{"formula": "CrOBr", "case": "sheet", "xc": "DFT-r2SCAN", "highest spin moment of any atom [μB]": 2.896}
{"formula": "CdCuAl4O8", "sg": "#216", "xc": "WC", "highest spin moment of any atom [μB]": 0.592}
{"formula": "Mn3Se2Te", "sg": "#164", "xc": "DFT-PBEsol", "highest spin moment of any atom [μB]": 3.985}
{"formula": "CdCl2-type NiI2", "sg": "#166", "xc": "rev-vdW-DF2", "highest spin moment of any atom [μB]": 1.151, "experiment": "ordered moment = 1.6 μB (for Ni, 4.2 K, neutron diffraction)"}